Calculated properties

Q: What does DFT (PBEsol) give for RbCuZrSe3 in Cmcm?
A: The volume is 24.6 Å³/atom.

As measured, BaSe (Fm-3m) has a volume of 35.94 Å³/atom (diffraction).
Q: What does vdW-DF2 give for rock-salt BaSe in Fm-3m?
A: The volume is 39.1 Å³/atom.

Task: estimate the SCAN result for V2AlC MAX phase in P63/mmc (remark: the same as without the splitting, since it is a metal in SCAN).
Answer: highest phonon at Γ with LO-TO splitting 706 cm⁻¹

When CaF2 (Fm-3m) is measured, the static permittivity is 6.8 (at 100 kHz).
Task: estimate the r²SCANh result for alpha-CaF<sub>2</sub>.
Answer: static dielectric constant 7.0